Computed values

r2SCAN run on Li2TaAl [F-43m] finished: volume = 15.7 Å3/atom
r2SCAN run on PtCuBe2 [P4/mmm] finished: volume = 10.6 Å3/atom
r2SCAN+rVV10 run on KLiSn2 [P-1] finished: volume = 31.1 Å3/atom
r2SCAN run on Rb4InHf2SnTaO12 [P3m1] finished: volume = 14.3 Å3/atom
r2SCAN run on RaNi2B2 [Cmcm] finished: volume = 16.8 Å3/atom
HSE06 run on BiHf2Ti9O24 [P2] finished: volume = 10.8 Å3/atom
HSE06+D3 run on Cd5Zn(OH)S5Cl [Pm] finished: volume = 21.5 Å3/atom
HSE06 run on Mg4B6O13 [I-43m] finished: volume = 9.1 Å3/atom
r2SCAN run on Ta15C14 [Immm] finished: volume = 11.4 Å3/atom
r2SCAN+D4 run on GaTe3 [P-3m1] finished: volume = 32.4 Å3/atom
r2SCAN run on Ti4SiBi2 [I4/mcm] finished: volume = 19.5 Å3/atom
r2SCAN run on Hf2Co [Fd-3m] finished: volume = 17.8 Å3/atom
HSE06 run on Sr2Al2S5 [Cmcm] finished: volume = 25.3 Å3/atom
r2SCAN run on Dy2Ru2O7 [Fd-3m] finished: volume = 11.8 Å3/atom
r2SCAN run on Ti8IrPt7Ge8 [F-43m] finished: volume = 17.5 Å3/atom
r2SCAN+U run on Ba2SrLa2Cu2Ti3O15 [Pc] finished: volume = 12.3 Å3/atom
r2SCAN run on VSbO5 [P212121] finished: volume = 15.2 Å3/atom
r2SCAN run on Cs2Zn2BeTe4 [Ibam] finished: volume = 33.5 Å3/atom
r2SCAN run on nickel digermanide [Cmcm] finished: volume = 17.8 Å3/atom
r2SCAN run on UZr3C4 [Cmmm] finished: volume = 13.7 Å3/atom
r2SCAN run on Cs4Mn15S21 [C2/m] finished: volume = 20.7 Å3/atom
r2SCAN run on AcNiAl [P4/nmm] finished: volume = 23.9 Å3/atom
HSE06 run on BiMg2AlO6 [R3] finished: volume = 10.7 Å3/atom
r2SCAN+rVV10 run on RhIn2Ga [P42/mnm] finished: volume = 20.5 Å3/atom
r2SCAN+U run on VAsO5 [P212121] finished: volume = 12.9 Å3/atom; vs measured: VAsO5 (P21/c): volume = 11.92 Å³/atom (298 K, diffraction)
r2SCAN run on Ag15HgMoO4(AsO4)(SO4)2Te4 [P1] finished: volume = 17.2 Å3/atom
r2SCAN run on BaSr2Sn2O7 [P42/mnm] finished: volume = 14.6 Å3/atom
r2SCAN run on LuCuS2 [P2/m] finished: volume = 19.6 Å3/atom; vs measured: LuCuS2 (Pnma): volume = 20.06 Å³/atom (diffraction)
r2SCAN run on Ca3Pd15Bi2 [P-6m2] finished: volume = 17.1 Å3/atom
r2SCAN run on LiMg30IrV16O72 [P3] finished: volume = 9.9 Å3/atom
r2SCAN+rVV10 run on AgBeAlTe3 [C2221] finished: volume = 27.6 Å3/atom
r2SCAN run on AgAl12O18 [P2/m] finished: volume = 10.9 Å3/atom